Calculated properties

cobalt zirconium hexafluoride (CoZrF6) (space group R-3), at 3 GPa by r2SCAN+rVV10 => net moment 0.4 μB per atom
BeNaAgSiSe4 (space group I-4) by PBEsol => elastic constant C33 45.06 GPa, elastic constant C44 18.92 GPa, highest zone-centre vibration of the computed cell 501.3 cm⁻¹, Poisson's ratio (Hill average) 0.381, longitudinal speed of sound in a polycrystal 3.825 km/s, transverse speed of sound in a polycrystal 1.677 km/s
Ni2As2O7 (space group C2/m), at 15 GPa by LDA => largest spin moment on one atom 1.570 μB
ScF3 (space group Pm-3m) by r2SCAN => lattice constant a 4.030 Å, density 2.586 g/cm³, mean distance to the nearest neighbour 2.015 Å [lab value: a = 4.01 Å (cubic, A-site-vacant perovskite), density = 2.5 g/cm³]
CsH2N (space group Cm), (100) plane strained biaxially by -1% by r2SCAN => longest distance from Cs to its first shell of neighbours 3.533 Å, strain normal to the (100) plane 1.209 %
LaRu2Ga2C (space group P4/mmm) by HSE06 => energy of formation -0.5 eV per atom
Sb2N4Se3S (space group Cm) by r2SCAN+D3(BJ) => density of states within about 0.4 eV of the Fermi level 0.323 states/eV per atom, highest zone-centre vibration of the computed cell 2408 cm⁻¹, energy of mixing from SbN2Se2 and SbN2S2 in the C2/m structure 1.735 meV/atom
Cd4HgSSe4 (space group R3m) by PBEsol (remark: without LO-TO splitting) => top optical phonon 270 cm⁻¹
AuGaSSe (space group P63mc), constrained to the InGaSSe lattice by LDA => density of states within about 0.2 eV of the Fermi level 0.648 states/eV per atom
Ta6C5 (space group C2/m), -2% biaxial strain in the (001) plane by HSE06 => theoretical band gap 0.0 eV
Y4Ti4Pb3Ge (space group I4mm) by PBEsol => net moment 0.1 μB per atom
V6PtNi (space group Pm-3) by r2SCAN => density of states within about 0.2 eV of the Fermi level 1.298 states/eV per atom
GaAlNP (space group R3m) by HSE06 => volume 15 Å³ per atom
InGa3P2As2 (space group P3m1), at 2 GPa by WC => theoretical smallest direct gap 0.547 eV
t-hafnium dioxide, +1% strain applied along the [110] axis by r2SCAN => lattice constant a 3.590 Å, lattice constant c 5.195 Å, density 10.44 g/cm³, mean distance to the nearest neighbour 2.063 Å, shortest distance from Hf to its first shell of neighbours 2.063 Å, longest distance from Hf to its first shell of neighbours 2.063 Å [lab value: unstrained HfO2 (tetragonal, P42/nmc): density = 10 g/cm³ (high-temperature form)]
BaNbP2O8 (space group C2/m), +1.5% strain applied along the [100] axis by r2SCAN (remark: without LO-TO splitting) => top optical phonon 1183 cm⁻¹
Mg2Cd2SeTe3 (space group Amm2) by PET-OMat-S (machine-learned potential) => volume 34 Å³ per atom
Ti3Se (space group Cmcm) by r2SCAN+rVV10 => volume 16 Å³ per atom
paramontroseite vanadium(IV) oxide, (001) plane strained biaxially by -1% by optPBE-vdW => volume 11 Å³ per atom [lab value: unstrained VO2 (Pnma): volume = 11.21 Å³/atom (diffraction)]
Mo (space group Im-3m), +1.6% biaxial strain in the (110) plane by MEAM (force field) => energy relative to the unstrained cell 11.21 meV/atom, mean in-plane stress, positive in tension 7.080 GPa
CuAuSn (space group F-43m), constrained to the CuInSn lattice by r2SCAN => density of states within about 0.2 eV of the Fermi level 0.369 states/eV per atom, mean Fermi velocity 11.52 10⁵ m/s
Na2InLaIBr5 (space group P1) by r2SCAN => volume 36 Å³ per atom
CaCd4Se4Te (space group Cm) by PBEsol => density of states within about 0.4 eV of the Fermi level 0.256 states/eV per atom, highest zone-centre vibration of the computed cell 205.6 cm⁻¹
ZrTeHCl (space group R3m) by rVV10 => bulk modulus 39 GPa
LaMgZn2Al2 (space group P-3m1) by MS2 => density of states within about 0.2 eV of the Fermi level 0.449 states/eV per atom
BaPbMo2O6 (space group Fm-3m) by LDA => density of states within about 0.4 eV of the Fermi level 0.370 states/eV per atom, shear modulus (Hill average) 84.06 GPa, Young's modulus (Hill average) 223.6 GPa, highest zone-centre vibration of the computed cell 693.9 cm⁻¹, Poisson's ratio (Hill average) 0.330, longitudinal speed of sound in a polycrystal 6.260 km/s
Sc3GeC (space group Pm-3m) by TPSS => theoretical band gap 0.0 eV
BaPd2Pt2Ag (space group Imm2) by SevenNet-0 (machine-learned potential) => bulk modulus 100 GPa
stannic sulfide (SnS2) (space group Pna21) by r2SCAN+D3(BJ)-ATM => mean electronic relative permittivity 5.391, long-wavelength refractive index (mean over directions) 2.322 [lab value: SnS2 (P-3m1): electronic permittivity = 7.6 (in the basal plane), refractive index = 2.85 (at 589 nm, middle principal value)]
VPd2 (space group Immm) by r2SCAN => density of states within about 0.2 eV of the Fermi level 0.803 states/eV per atom, mean Fermi velocity 4.176 10⁵ m/s, Drude plasma energy (mean over directions) 5.544 eV, resistivity times mean free path, ρλ (mean over directions) 7.556 10⁻¹⁶ Ω m²
Mg3SnSe4 (space group Cmmm) by r2SCAN => volume 22 Å³ per atom
Mg3Cd3Se2Te4 (space group P3m1), (0001) plane strained biaxially by -0.5% by HSE06 => theoretical smallest direct gap 1.724 eV